Calculated properties

| Compound | Space group | Case | expt. | Theory | Result |
|---|---|---|---|---|---|
| NaPt3B | P6/mmm | - | volume = 14.67 Å³/atom (diffraction) | r2SCAN+SOC | cell volume per atom 14.7 Å³ per atom |
| AuScSe₂ | #166 | - | - | BEEF-vdW | cell volume per atom 27.2 Å³ per atom |
| PdRh2Al3 | P-3m1 | - | - | DFT (LDA) | formation energy from the elements -1.00 eV/atom |
| MgCdPbZnSe4 | I-4 | +2% uniaxial strain along [110] | - | DFT-PBEsol | cell volume per atom 28.2 Å³ per atom |